Computed values

WMoSi4 (C2/m) / MACE-MPA-0 (machine-learned potential) / modulus of rigidity (Hill average): 188.1 GPa / polycrystalline Young's modulus (Hill): 460.6 GPa
Hg2InGa3Se8 (C2) / PET-OMat-S (machine-learned potential) / modulus of rigidity (Hill average): 16.99 GPa / polycrystalline Young's modulus (Hill): 42.73 GPa / maximum phonon frequency at Γ (simulation cell): 239.8 cm⁻¹ / excess enthalpy over a mechanical mixture of I-4 HgIn₂Se₄ and I-4 HgGa₂Se₄: 3.043 meV atom⁻¹ / polycrystalline Poisson's ratio ν (Hill average): 0.258 / polycrystalline longitudinal elastic wave velocity vl: 3.020 km/s
galena (lead sulphide) / DFT (r2SCAN) / modulus of rigidity (Hill average): 33.51 GPa / polycrystalline Young's modulus (Hill): 84.90 GPa / single-crystal elastic constant C11: 146.1 GPa / single-crystal elastic constant C12: 17.92 GPa / single-crystal elastic constant C44: 21.03 GPa / polycrystalline Poisson's ratio ν (Hill average): 0.267; vs observed: shear modulus 33 GPa (cubic, polycrystal, 293 K, isotropic average from single-crystal data), Young's modulus 70.2 GPa (rock salt, ultrasonic sound velocity), C11 127 GPa (rock salt, 300 K), C12 29.8 GPa (galena, single crystal, 298 K), C44 24.8 GPa (300 K), Poisson's ratio 0.27 (295 K, Voigt-Reuss-Hill average of measured elastic constants)
intermetallic AlFe₂Co₃ (P-3m1) / EAM (force field) / modulus of rigidity (Hill average): 65.86 GPa / polycrystalline Young's modulus (Hill): 174.2 GPa / maximum phonon frequency at Γ (simulation cell): 362.2 cm⁻¹ / excess enthalpy over a mechanical mixture of Pm-3m FeCo and Pm-3m AlCo: -81.75 meV atom⁻¹
AlIn₃PAs₂Sb (Pm) / MACE-MPA-0 (machine-learned potential) / modulus of rigidity (Hill average): 23.23 GPa / polycrystalline Young's modulus (Hill): 61.17 GPa / maximum phonon frequency at Γ (simulation cell): 394.3 cm⁻¹ / excess enthalpy over a mechanical mixture of Pmm2 In₄PAs₂Sb and Pmm2 Al₄PAs₂Sb: 8.379 meV atom⁻¹ / polycrystalline Poisson's ratio ν (Hill average): 0.316 / empirical-model Hv: 3.508 GPa
CuAu-ordered silver indium diselenide (P-4m2) / DFT-PBEsol / modulus of rigidity (Hill average): 14.22 GPa / polycrystalline Young's modulus (Hill): 39.24 GPa / single-crystal elastic constant C11: 77.94 GPa / single-crystal elastic constant C12: 35.68 GPa / single-crystal elastic constant C13: 48.68 GPa / single-crystal elastic constant C33: 67.85 GPa
HfZr₂TiSi₄ (hafnium zirconium titanium silicide) (Pm) / PET-OMAD-S (machine-learned potential) / modulus of rigidity (Hill average): 91.30 GPa / polycrystalline Young's modulus (Hill): 225.3 GPa / polycrystalline Poisson's ratio ν (Hill average): 0.234
InGa₂Al₃P₃As₃ (Cm) / PET-OMAD-S+D3(BJ) (machine-learned potential) / modulus of rigidity (Hill average): 36.37 GPa / polycrystalline Young's modulus (Hill): 94.02 GPa / maximum phonon frequency at Γ (simulation cell): 428.4 cm⁻¹ / excess enthalpy over a mechanical mixture of R3m GaAlPAs and R3m InAlPAs: -4.062 meV atom⁻¹ / polycrystalline Poisson's ratio ν (Hill average): 0.292 / empirical-model Hv: 5.493 GPa
CsKY2Cd2N4 (I-42m) / DFT-PBEsol / modulus of rigidity (Hill average): 16.78 GPa / polycrystalline Young's modulus (Hill): 44.59 GPa / maximum phonon frequency at Γ (simulation cell): 539.9 cm⁻¹ / excess enthalpy over a mechanical mixture of P-4m2 CsYCdN₂ and P-4m2 KYCdN₂: 4.735 meV atom⁻¹ / polycrystalline Poisson's ratio ν (Hill average): 0.329
sodium hydride (NaH) (Fm-3m) / DFT-PBEsol / modulus of rigidity (Hill average): 20.80 GPa / polycrystalline Young's modulus (Hill): 48.76 GPa / single-crystal elastic constant C11: 49.41 GPa / single-crystal elastic constant C12: 12.49 GPa / single-crystal elastic constant C44: 22.52 GPa
ScInAl₂O₆ (scandium indium aluminum oxide) (R3) / MACE-MPA-0 (machine-learned potential) / modulus of rigidity (Hill average): 96.71 GPa / polycrystalline Young's modulus (Hill): 243.8 GPa / single-crystal elastic constant C11: 356.2 GPa / single-crystal elastic constant C12: 151.8 GPa / single-crystal elastic constant C13: 85.98 GPa / single-crystal elastic constant C33: 228.1 GPa
SnSi₂GeO₈ (C2) / DFT (r2SCAN) / modulus of rigidity (Hill average): 23.40 GPa / polycrystalline Young's modulus (Hill): 46.96 GPa / maximum phonon frequency at Γ (simulation cell): 1101 cm⁻¹ / excess enthalpy over a mechanical mixture of C2 SnSi₃O₈ and C2 SnGe₃O₈: 9.034 meV atom⁻¹
Cs2KRbS6 (Cm) / SevenNet-l3i5 (machine-learned potential) / modulus of rigidity (Hill average): 5.12 GPa / polycrystalline Young's modulus (Hill): 13.27 GPa / maximum phonon frequency at Γ (simulation cell): 422.5 cm⁻¹ / excess enthalpy over a mechanical mixture of Cmc21 CsRbS₃ and Cmc21 CsKS₃: 0.595 meV atom⁻¹ / polycrystalline Poisson's ratio ν (Hill average): 0.297 / polycrystalline longitudinal elastic wave velocity vl: 2.477 km/s
intermetallic Ni₂CuSn (Cmcm) / MACE-MPA-0 (machine-learned potential) / modulus of rigidity (Hill average): 54.12 GPa / polycrystalline Young's modulus (Hill): 144.4 GPa
intermetallic Rb₂LiAu₃ (P-3m1) / PET-MAD-S 1.6 (machine-learned potential) / modulus of rigidity (Hill average): 9.65 GPa / polycrystalline Young's modulus (Hill): 25.11 GPa / maximum phonon frequency at Γ (simulation cell): 334.6 cm⁻¹ / polycrystalline Poisson's ratio ν (Hill average): 0.301 / polycrystalline longitudinal elastic wave velocity vl: 2.262 km/s / polycrystalline transverse sound velocity: 1.207 km/s
Hf₆ZrC₇ (hafnium zirconium carbide) (R-3m) / PET-MAD-S 1.6 (machine-learned potential) / modulus of rigidity (Hill average): 171.8 GPa / polycrystalline Young's modulus (Hill): 407.6 GPa / single-crystal elastic constant C11: 439.4 GPa / single-crystal elastic constant C12: 97.33 GPa / single-crystal elastic constant C13: 113.5 GPa / single-crystal elastic constant C33: 422.0 GPa